First-principles data

Compound, Symmetry, System, Theory, Longitudinal speed of sound in a polycrystal [km/s], Transverse speed of sound in a polycrystal [km/s], Elastic Debye temperature [K], lab value
cubic Sr3AsBi, "Pm-3m, No. 221", -, GGA-PBEsol, 3.542, 2.105, 204.5, -
cubic Ag3YB, "Pm-3m, No. 221", lattice parameters set to YRh3B values, PET-OMat-S (machine-learned potential), 5.822, 2.580, 353.1, -
w-BN, -, -, GFN1-xTB (tight binding), 15.79, 10.18, 1840, "longitudinal speed of sound 16000 m/s (wurtzite, orientational average, inelastic X-ray scattering), transverse speed of sound 11450 m/s, or 11.45 km/s (wurtzite, orientational average, inelastic X-ray scattering), Debye temperature 1400 K (wurtzite, 300 K)"
cubic PbSe, "Fm-3m, No. 225", lattice parameters set to PbS values, GGA-PBEsol, 3.748, 1.974, 222.9, "unstrained PbSe (Fm-3m): longitudinal speed of sound 3200 m/s, or 3.2 km/s (300 K, ultrasonic pulse-echo); unstrained PbSe (NaCl type, Fm-3m): transverse speed of sound 1760 m/s; unstrained PbSe (rock salt, Fm-3m): Debye temperature 153 K (ceramic, calorimetric, low-temperature heat capacity)"
zincblende Si0.5Ge0.5, -, -, r²SCAN, 6.659, 4.040, 478.6, -
antifluorite PbMg2, -, lattice parameters set to Mg2Sn values, LDA, 3.982, 2.245, 254.4, unstrained PbMg2 (Fm-3m): Debye temperature 274 K
cubic InCuPt, "F-43m, No. 216", -, MACE-MPA-0 (machine-learned potential), 3.211, 0.917, 118.3, -
cubic PbInLi2, "Fm-3m, No. 225", -, MACE-MPA-0 (machine-learned potential), 2.801, 1.585, 188.7, -
cubic TaSi3Ge4, "P-43m, No. 215", -, PET-OMat-S (machine-learned potential), 4.584, 2.331, 272.5, -
cubic CaB6, "Pm-3m, No. 221", -, AM05, 10.34, 5.838, 894.9, Debye temperature 1085 K
Fe, Fm-3m, -, PET-OMat-S (machine-learned potential), 5.184, 3.334, 500.5, "Fe (Im-3m): longitudinal speed of sound 5960 m/s (298 K, Armco iron), transverse speed of sound 3.26 km/s (polycrystal), Debye temperature 472 K (single crystal, from elastic constants, from low-temperature single-crystal elastic constants)"
InAl2AsP2, Cm, -, GGA-PBEsol, 5.843, 3.230, 378.2, -
cubic Pt3Al, "Pm-3m, No. 221", lattice parameters set to MnPt3 values, MACE-MPA-0 (machine-learned potential), 4.502, 2.244, 302.8, -
Ru, Fm-3m, -, GFN1-xTB (tight binding), 5.904, 3.560, 485.8, "Ru (P63/mmc): longitudinal speed of sound 6.78 km/s (single crystal, 295 K); Ru (hcp, P63/mmc): transverse speed of sound 3740 m/s; Ru (hexagonal, P63/mmc): Debye temperature 600 K (approximate)"
cubic AlAuFeMn, "F-43m, No. 216", -, MACE-MPA-0 (machine-learned potential), 4.558, 2.078, 288.9, -
cubic In3Lu, "Pm-3m, No. 221", lattice parameters set to LaIn3 values, GGA-PBEsol, 2.502, 1.306, 146.6, "unstrained In3Lu (Pm-3m): Debye temperature 151 K (single crystal, Grüneisen-Bloch fit to resistivity)"
cubic perovskite TiMgO3, -, -, MACE-MPA-0 (machine-learned potential), 8.786, 4.596, 680.4, "TiMgO3 (R-3): Debye temperature 687 K (from elastic constants, from the density and sound velocities measured by Liebermann); TiMgO3 (ilmenite structure, R-3): longitudinal speed of sound 8.38 km/s (polycrystal), transverse speed of sound 4.49 km/s (polycrystal)"
cubic GeS, "Fm-3m, No. 225", lattice parameters set to GeSe values, SevenNet-0 (machine-learned potential), 4.763, 3.211, 366.1, -
cubic Fe3Mn, "Pm-3m, No. 221", -, MACE-MPA-0 (machine-learned potential), 5.240, 3.377, 496.6, -
cubic ordered Mg0.5Zn0.5Ga2O4, "F-43m, No. 216", -, MACE-MPA-0 (machine-learned potential), 6.896, 3.637, 548.1, -
L12 Rh3Nb, -, at 7.5 gigapascals, PET-OMat-S (machine-learned potential), 6.421, 3.618, 492.8, -
cubic Sr3PBi, "Pm-3m, No. 221", -, r2SCAN+SOC, 3.809, 2.311, 225.6, -
cubic V, "Im-3m, No. 229", -, PET-MAD-S 1.6 (machine-learned potential), 4.964, 1.987, 281.7, "longitudinal speed of sound 6023 m/s (293 K), transverse speed of sound 2775 m/s (polycrystal), Debye temperature 380 K (compiled low-temperature limit)"
cubic Ti2CoO4, "Fd-3m, No. 227", -, MACE-MPA-0 (machine-learned potential), 6.923, 3.158, 475.7, -